Simulation summary

crystal & symmetry & system & measured & theory & remark & result \\
\hline
hexagonal MgZn$_{2}$S$_{3}$ & P6$_{3}$mc, hexagonal & neutral Zn vacancy defect (site 2 of 2), 36-atom cell & - & PBEsol+D3(BJ) & doubtful: the moment doesn't fit the electron count, so bands are partly filled on this k-mesh & cell spin magnetic moment 1.75 μ_B; maximum site-projected spin moment 0.376 μ_B \\
NbRh & - & (001)-oriented slab, about 11 Å thick & - & BLYP & - & density of electronic states g(E) within roughly 0.2 eV on either side of the Fermi level 0.835 states/eV per atom \\
Pt5GaBi & P4/mmm & - & - & LDA & - & density of electronic states g(E) within roughly 0.4 eV on either side of the Fermi level 0.431 states/eV per atom \\
Mn2CoIn & F-43m & Cd substituting for In, 1 in 8 & - & GGA-PBEsol & doubtful & lattice parameter a 5.963 angstrom; doped-site bond distance d$_{avg}$, averaged over the 8 nearest neighbours 2.581 angstrom; change in cell volume per atom 0.165 % \\
rhombohedral RhPdO$_{2}$ & R-3m, rhombohedral & - & a = 3.024, c = 18.096 Å (295 K, powder X-ray diffraction) & r²SCAN & - & lattice parameter a 3.036 angstrom; lattice parameter c 18.09 angstrom \\
monoclinic La$_{8}$Pt$_{2}$Se$_{2}$TeS$_{3}$ & C2/m, monoclinic & - & - & HSE & doubtful: it includes the strain energy of another functional's geometry & E$_{form}$ -1.9 eV per atom \\
SrHOI & C2/m & La substituting for Sr, 1 in 8 & - & r²SCAN & - & lattice parameter a 12.19 angstrom; cell length b 4.422 angstrom; lattice parameter c 7.464 angstrom; change in cell volume per atom -0.270 % \\
NiCuS4 & - & sheet & - & AM05 & - & electron work function 5.0 eV \\
Bi3InTe6 & Cmc21 & (110) surface, 9.6 Å film & - & revTPSS & - & ionization energy 5.5 eV \\
tetragonal YRh$_{2}$GaSi (100) & P4/nmm, tetragonal & 4.1 Å film & - & HSE & doubtful & electron work function 4.1 eV \\
tetragonal Zn$_{5}$SSe$_{2}$Te$_{2}$ & I-4m2, tetragonal & - & - & Stillinger-Weber (force field) & - & cell volume per atom 25 Å^3/atom \\
monoclinic TaPt$_{2}$S$_{2}$Se$_{4}$ & Cm, monoclinic & - & - & r2SCAN+rVV10 & doubtful: it includes the strain energy of another functional's geometry & E$_{form}$ -0.6 eV per atom \\
hexagonal CaAu$_{3}$Zn$_{3}$ (0001) & P6$_{3}$/m, hexagonal & 8.4 Å film & - & HSE & - & density of electronic states g(E) within roughly 0.2 eV on either side of the Fermi level 0.331 states/eV per atom \\
monoclinic Ca$_{2}$CrNbO$_{6}$ & P2$_{1}$/c, monoclinic & - & - & HSE & not the ground state & net magnetic moment μ 0.3 μ_B/atom \\
purple plague (AuAl$_{2}$) & Fm-3m, cubic & Hf substituting for Au, 1 in 16 & - & BEEF-vdW & doubtful: it includes the strain energy of another functional's geometry & energy of substitution 2.5 eV \\
monoclinic Na$_{6}$AsPS$_{8}$ & Pm, monoclinic & - & - & TPSS & doubtful: it includes the strain energy of another functional's geometry & mixing energy relative to Na$_{3}$AsS$_{4}$ and Na$_{3}$PS$_{4}$ in the Pmn21 structure 0.431 meV per atom \\
orthorhombic AlSi$_{2}$O$_{6}$ & C222, orthorhombic & - & - & r2SCAN+SOC & - & density of electronic states g(E) within roughly 0.4 eV on either side of the Fermi level 0.589 states/eV per atom \\
NiAs-type TiS (11-20) & - & 14.4 Å film & - & r²SCAN & - & electron work function 3.8 eV \\
tetragonal AuAl (110) & P4/nmm, tetragonal & 10.0 Å film & - & rMS-RPBEl & doubtful: it includes the strain energy of another functional's geometry & surface energy γ 0.5 J m-2 \\
orthorhombic Ru$_{3}$PtAl$_{4}$ & Pmmm, orthorhombic & Zn substituting for Al (next to 6 Al and 8 Ru), 1 in 16 & - & HSE & - & energy of substitution 2.1 eV \\
monoclinic Sr$_{2}$SiO$_{4}$ & - & - & formation enthalpy = -2329 kJ/mol (monoclinic) & GGA-PBEsol & - & E$_{form}$ -3.1 eV per atom \\
rhombohedral ZrV$_{3}$C$_{4}$ & R-3m, rhombohedral & neutral C vacancy defect (next to 3 V and 3 Zr), 32-atom cell & - & r²SCAN & - & density of electronic states g(E) within roughly 0.4 eV on either side of the Fermi level 0.485 states/eV per atom \\
rhombohedral BaPd$_{2}$Au (10-10) & R-3m, rhombohedral & 6.7 Å film & - & MS-B86bl & doubtful: it includes the strain energy of another functional's geometry & surface energy γ 1.0 J m-2 \\
Sr2CaMoN4 & Pmn21 & neutral Ca-on-Sr antisite, 32-atom cell, from the pure elements & - & r²SCAN & - & defect formation energy -0.3 eV \\